Simulation summary

Task: estimate the HSE06 result for a (010) slab of LiFePb2O6 (~8 Å thick, indexed on the ordered crystal's axes, outermost Pb replaced by Sn).
Answer: theoretical band gap 0.5 eV

Task: estimate the r2SCAN result for BaPtPdIn2 (space group P4/nmm).
Answer: theoretical band gap 0.0 eV

Task: estimate the HSEsol result for the (001) facet of UTcC2 (space group Pnma, No. 62) (16.4-Å-thick slab).
Answer: theoretical band gap 0.0 eV

In experiments on W0.5Mo0.5S2 (alloy, P63/mmc), the band gap is 2.2 eV (1 layer, 300 K, scanning tunnelling spectroscopy).
Task: estimate the GLLB-SC result for an ultrathin sheet of ordered W0.5Mo0.5S2 (space group Pc, No. 7) (2 ML).
Answer: theoretical band gap 2.0 eV